First-principles data

With r2SCANh, we obtain for Au3TaSe2Te2 (Cmm2) (on the lattice of Ag3TaSe2Te2) a calculated band gap of 1.25 eV.
Calculations on ordered Sr0.5Ca0.5ZnCl4 (I-4, tetragonal) (+3.6% shear strain between [001] and [110]) with r²SCAN yield a calculated band gap of 5.14 eV.
With MS-PBEl, we obtain for Rb2WOCl5 (I4mm, tetragonal) (-0.75% uniaxial strain along [001]) a calculated band gap of 0.00 eV.
Calculations on ordered La2P0.5Sb0.5Bi (P2/m, monoclinic) with HISS yield a calculated band gap of 0.00 eV.
Calculations on ScAgSn (F-43m, cubic) with HSE yield a calculated band gap of 0.00 eV.
With LDA, we obtain for ordered In0.25Al0.75P0.5As0.5 (Pmm2, orthorhombic) a calculated band gap of 1.23 eV.
With HSE, we obtain for LiNO3 (R32, rhombohedral) a calculated band gap of 4.90 eV.
Calculations on IrRh2Si2 (C2/m, monoclinic) with GGA-PBEsol yield a calculated band gap of 0.00 eV.
Calculations on Li3TaO4 (C2/m) with DD-PBE0 yield a calculated band gap of 4.80 eV. In experiments on Li3TaO4 (alloy, Fm-3m), the band gap is 4.65 eV.
With GGA-PBEsol, we obtain for cinnabar CdTe (+2.4% biaxial strain in the (10-10) plane) a calculated band gap of 0.00 eV. In the lab, unstrained CdTe (F-43m) shows a band gap of 1.45 eV (298 K).
With HSE, we obtain for AlGaCO (Pmm2) a calculated band gap of 1.91 eV.
Calculations on KMgSb (P4/nmm, tetragonal) with evGW0@r2SCAN yield a calculated band gap of 2.38 eV.